HSE06 run on F2IRb in P63/mmc, hexagonal, with the lattice vectors of CsIF2 finished: minimum optical phonon frequency ω_min at the Γ point (imaginary modes negative) = 10.60 cm-1
HSE06 run on VRu2Zn in P4/mmm finished: theoretical energy gap = 0.00 eV
HSE06 run on RhW in Pmma, orthorhombic, (010) plane strained biaxially by +1.2% finished: N(E) within ~0.2 eV of EF = 0.598 states/eV per atom, average Fermi velocity = 5.989 10⁵ m/s, energy relative to the unstrained structure = 9.093 meV per atom, average in-plane stress (σxx + σyy)/2 (tensile > 0) = 7.818 GPa
r2SCAN run on MgZn5O6 in P-3m1, +0.5% uniaxial strain along [0001] finished: lattice parameter a = 3.008 Å, unit cell dimension c = 14.81 Å, calculated density = 6.401 g/cm^3, avg. NN distance rNN = 2.126 Å, shortest bond length from O to its first coordination sphere = 2.104 Å, distance from O to its farthest first-shell neighbor = 2.143 Å
HSE12s run on Ag4NiRh in I422, tetragonal finished: volume per atom = 17.3 Å³ per atom
PBEsol run on TaNbN in P4/nmm finished: enthalpy of formation = -0.82 eV/atom
rev-vdW-DF2 run on ZrTaW8 in P-1 (remark: doubtful: it includes the strain energy of another functional's geometry) finished: enthalpy of formation = 0.00 eV/atom
N12-SX run on GeInLa2 in Fm-3m, cubic finished: N(E) within ~0.2 eV of EF = 0.561 states/eV per atom, average Fermi velocity = 5.934 10⁵ m/s
HISS run on CdHg3STe3 in Amm2, orthorhombic, (001) plane strained biaxially by +1.6% finished: theoretical energy gap = 0.42 eV
r2SCAN run on Ca3MgO4 in Cmmm, orthorhombic finished: low-frequency dielectric constant = 17.6 [lab value: Ca3MgO4 (alloy, Fm-3m): static permittivity 10 (film, 15 nm, capacitance-voltage)]
MACE-MPA-0 (machine-learned potential) run on CSiW2 in Pmn21, orthorhombic (remark: without LO-TO splitting) finished: highest phonon wavenumber at q = 0 (without LO–TO splitting) = 554 cm-1
r²SCAN+SOC run on TaV10Zr in C2/m, monoclinic finished: volume per atom = 14.5 Å³ per atom
r2SCAN run on CMoO2Ta2 in Pm, monoclinic, with the lattice vectors of Ta2MoCN2 finished: N(E) within ~0.2 eV of EF = 0.570 states/eV per atom, orientationally averaged unscreened plasma frequency = 3.113 eV, direction-averaged ρλ = 14.65 10⁻¹⁶ Ω m²
PBEsol on HSE06 bands with spin–orbit coupling run on AlCsSi in P63/mmc, hexagonal finished: 300 K electron mobility averaged over x, y and z = 383.4 cm²/(V s), electron mobility perpendicular to the c axis at room temperature = 480.4 cm²/(V s), electron mobility along the c axis at room temperature = 189.5 cm²/(V s), one-third of the trace of the hole mobility tensor at room temperature = 92.94 cm²/(V s), basal-plane hole mobility at room temperature = 110.4 cm²/(V s), hole mobility μh along [001] at room temperature = 57.93 cm²/(V s)
r2SCAN run on CsCu2BiCl6 in R-3 finished: theoretical energy gap = 2.30 eV
AM05 run on LiZrPtIn in F-43m, +1% biaxial strain in the (001) plane finished: theoretical energy gap = 1.09 eV
r2SCAN run on Cu2HgPbS4 in I-42m, tetragonal, at 1 GPa finished: volume per atom = 21.9 Å³ per atom
PET-OMat-S (machine-learned potential) run on Li2ZnSi in F-43m (remark: without LO-TO splitting) finished: highest phonon wavenumber at q = 0 (without LO–TO splitting) = 393 cm-1
r2SCAN run on Nowotny–Juza AsCdLi finished: volume per atom = 20.6 Å³ per atom
MS-PBEl run on AsS2Sc3Se4 in Cm, monoclinic, +2.25% axial strain along [010] at fixed cross-section finished: theoretical direct band gap = 1.257 eV
MACE-MPA-0 (machine-learned potential) run on TiIn6 in Fm-3m (remark: without LO-TO splitting) finished: highest phonon wavenumber at q = 0 (without LO–TO splitting) = 160 cm-1
LDA run on KS2SeSn in P1, triclinic finished: conduction-band effective mass = 0.52 m₀
PBEsol run on Al4LaSc5 in P4/mmm, tetragonal finished: volume per atom = 20.7 Å³ per atom
r2SCAN run on L10 AuCu in P4/mmm, -0.8% uniaxial strain along [001] finished: minimum optical phonon frequency ω_min at the Γ point (imaginary modes negative) = 138.7 cm-1
r²SCAN+D3(BJ) run on Sn2SiSe6 in R-3, on the lattice of Sn2GeSe6 finished: minimum optical phonon frequency ω_min at the Γ point (imaginary modes negative) = 60.27 cm-1
PBEsol run on AuSi in Pnma, orthorhombic, with the lattice vectors of AuAl finished: minimum optical phonon frequency ω_min at the Γ point (imaginary modes negative) = 32.25 cm-1
r²SCAN+D3(BJ) run on PtS6SnZr in Cm, monoclinic (remark: without LO-TO splitting) finished: highest phonon wavenumber at q = 0 (without LO–TO splitting) = 371 cm-1
PET-MAD-S 1.6 (machine-learned potential) run on CNbRuZr in P-6m2, hexagonal finished: minimum optical phonon frequency ω_min at the Γ point (imaginary modes negative) = 41.41 cm-1
PET-MAD-S 1.6 (machine-learned potential) run on BrCl2K in P63/mmc, hexagonal finished: bulk modulus B0 = 11 GPa
r2SCAN run on Ga2Se3 in R-3c, rhombohedral finished: calculated density = 5.803 g/cm^3, avg. NN distance rNN = 2.532 Å, lattice parameter a = 6.505 Å, unit cell dimension c = 17.64 Å, average Se-site bond length (4 nearest neighbors) = 2.609 Å
HSE06 run on NbRh in Cmmm finished: volume per atom = 15.5 Å³ per atom [lab value: NbRh (P4/mmm): volume 15.38 Å³/atom (diffraction)]
DD-RSH-CAM run on Mg4N6NbTa in Cm, monoclinic, at 10 GPa finished: theoretical direct band gap = 3.349 eV